| Compound | Symmetry | Case | Theory | Remark | Result | expt. |
|---|---|---|---|---|---|---|
| NiGeSb | Pbca | (100) surface, no spin | r²SCAN+rVV10 | - | electron work function 4.6 eV | - |
| Ti4LiO8 | Cm | - | r²SCAN | - | density ρ 3.68 g/cm³; decomposition energy (negative if stable) 29 meV/atom; E_coh 6.49 eV per atom; density of states at the Fermi level 0.27 per eV per atom | - |
| ordered In0.5Al0.5P | P-4m2 | - | r²SCAN | - | net magnetization 0.0 Bohr magnetons per atom | - |
| CdRh2Sc | Fm-3m | (110) surface | BEEF-vdW, on RPBE's structures | - | O adsorption energy (BEEF-vdW) -0.54 eV | - |
| W2O11P2 | P21/m | Si_P | r²SCAN, against HSE06's band edges | - | min(ET − EV, EC − ET) for the deepest defect level 1.22 eV; dopant acceptor level above the VBM 1.22 eV | - |
| SnCs2Se3 | C2/m | - | HSE | - | calculated energy gap 2.8 eV | - |
| SmRbGeSe4 | P212121 | - | HSE06+D3 | 4f levels left out | calculated direct band gap 2.51 eV; calculated Eg^SOC 2.38 eV | band gap = 2.2 eV |
| Na2Cu(C3H2O3N3)4·6H2O | P-1 | - | r²SCAN+rVV10 | - | Wulff shape elongation 1.24; flatness of the equilibrium crystal habit 1.94; fractional area of the dominant set of symmetry-equivalent faces on the Wulff polyhedron 35 %; mean specific surface energy of the Wulff polyhedron 0.34 J/m2; formation energy of a 5-nanometer particle -0.836 eV per atom; degree of sphericity of the equilibrium crystal habit 0.83 | - |
| Cr3GaMg2S8 | R-3m | - | r²SCAN+rVV10 | - | volume 19 Å^3/atom | - |
| Al2Cu2TeS3 | C2 | - | HSE | - | calculated energy gap 2.4 eV | - |
| Nb3K2Se6 | Amm2 | - | r²SCAN+rVV10 | - | net magnetization 0.0 Bohr magnetons per atom | - |
| cubic VSrO3 | Pm-3m | neutral Vac_O | r²SCAN | - | change in net spin moment caused by a single vacancy 2.03 μ_B | - |